Computed values

Calculations on GeSb2S2Te2 in R3m with LDA yield a formation energy of -0.20 eV atom⁻¹. Calculations on a neutral Cu interstitial in SnSiC2 in P63mc (32-atom cell, from the pure elements) with PET-OMat-S+D3(BJ) (machine-learned potential) yield a formation energy E_f of 3.32 eV. Calculations on a neutral Se-on-Mo antisite in TaMoS2Se2 in P-6m2 (24-atom cell) with PBE+D3(BJ) yield an average outward displacement of the defect's nearest neighbors of 0.110 Å and a largest displacement of a host atom of 0.177 Å. Calculations on a (101)-oriented surface of cobalt nickel silicide CoNiSi4 in P4/mmm (12.3-Å-thick slab) with PBE yield an E_vac − E_F of 4.95 eV. With PBEsol, we obtain for Ta_Nb in NbW2Mo intermetallic in Pmmm (12.5% Ta-doped) a near-Fermi-level density of states (DOS, window half-width ≈ 0.4 eV) of 0.464 states/eV per atom. With PBEsol, we obtain for the (001) CrB-type NbB surface (4.7-Å-thick slab) an E_surf of 3.60 J/m^2. Calculations on the molybdenum antimonide Mo3Sb7 in Im-3m with LDA yield a near-Fermi-level density of states (DOS, window half-width ≈ 0.4 eV) of 0.840 states/eV per atom. Calculations on a (100)-oriented surface of PtNi6 intermetallic in C2/m (9.9-Å-thick slab) with LDA yield an E_surf of 2.98 J/m^2. With revPBE, we obtain for RbLi4La intermetallic in P6/mmm a near-Fermi-level density of states (DOS, window half-width ≈ 0.2 eV) of 0.815 states/eV per atom. As measured, CaO (Fm-3m) has a volume of 13.97 Å³/atom (293 K, diffraction). Calculations on the calcium oxide CaO with PBE yield an atomic volume of 14.0 A^3/atom. Calculations on the (0001) alpha-Ga2O3 surface in R-3c (4.5-Å-thick slab) with PBE+D3(BJ) (remark: doubtful: it includes the strain energy of another functional's geometry) yield an E_surf of 1.40 J/m^2. Calculations on Hf4CN3 in Pm-3m with PBE yield a formation energy of -1.55 eV atom⁻¹. Calculations on the (010) B4N3P surface in Cm (4.1-Å-thick slab) with r2SCAN yield an E_surf of 1.54 J/m^2. With PBEsol+D3(BJ), we obtain for the (010) SnSi2CGe2 surface in Imm2 (3.9-Å-thick slab) (remark: doubtful: the k-mesh, or the interpolation on it, may be too coarse) a near-Fermi-level density of states (DOS, window half-width ≈ 0.2 eV) of 0.400 states/eV per atom. Calculations on Zr substituting for Ta in TaVO5 in Pnma (1 in 4) with SCAN yield a maximum site-projected spin moment of 0.244 μB. With PET-OMat-S (machine-learned potential), we obtain for the vanadium nickel silicide VNiSi in F-43m an arithmetic mean of the Voigt and Reuss shear moduli of 72.45 GPa, a modulus of elasticity (Hill average) of 188.5 GPa, an elastic stiffness coefficient c11 of 237.8 GPa, an elastic stiffness coefficient c12 of 118.1 GPa, an elastic stiffness coefficient c44 of 82.33 GPa and a polycrystalline Poisson's ratio ν (Hill average) of 0.301. With MACE-MPA-0 (machine-learned potential), we obtain for the (100) surface of Bi2O2S in I4/mmm (3.8 Å film) an E_surf of 0.31 J/m^2. Calculations on a neutral Ga vacancy (site 2 of 8) in Ga8TeSe7 in P3m1 (48-atom cell) with PBE+D3(BJ) (remark: doubtful) yield a net magnetic moment of the simulation cell (spin only) of 0.370 μB and a maximum site-projected spin moment of 0.016 μB. With PBEsol, we obtain for a (110)-oriented surface of niobium phosphide NbP in I41md (10.6-Å-thick slab) a nearest-neighbor distance averaged over all atoms of 2.466 Å, a slab thickness between the outermost nuclei of 9.469 Å and a shortest interatomic distance d_min of 2.373 Å. Calculations on Se_S (site 4 of 4) in 6R-TaS2 (1 out of 16) with r2SCAN yield a near-Fermi-level density of states (DOS, window half-width ≈ 0.4 eV) of 0.462 states/eV per atom. Calculations on Mn_Nb (3-fold site) in tantalum niobium carbide Ta2Nb2C3 in R3m (1 out of 8) with PET-OMat-S (machine-learned potential) yield a ΔE_sub of 1.07 eV. With PBE, we obtain for ordered SrZr0.5Ti0.5O3 in I4/m a lattice parameter a of 5.681 Å, a c-axis length of 8.154 Å, a calculated density of 5.178 g/cm3, a nearest-neighbor distance averaged over all atoms of 2.122 Å and a shortest interatomic distance d_min of 1.980 Å. With PBEsol, we obtain for neutral Co_Ti in titanium cobalt antimonide TiCoSb in R3m ((111) biaxial strain ε = -2% (indexed on the ordered crystal's axes), 24 atoms per cell) (remark: doubtful: the moment doesn't fit the electron count, so bands are partly filled on this k-mesh) a net magnetic moment of the simulation cell (spin only) of 4.58 μB and a maximum site-projected spin moment of 2.096 μB. With PBE, we obtain for a sheet of NiPSe2S (remark: not the ground state; doubtful: the cell and its end members may not have kept one structure) a mixing energy relative to isostructural NiPS3 and NiPSe3 sheets of 4.309 meV/atom.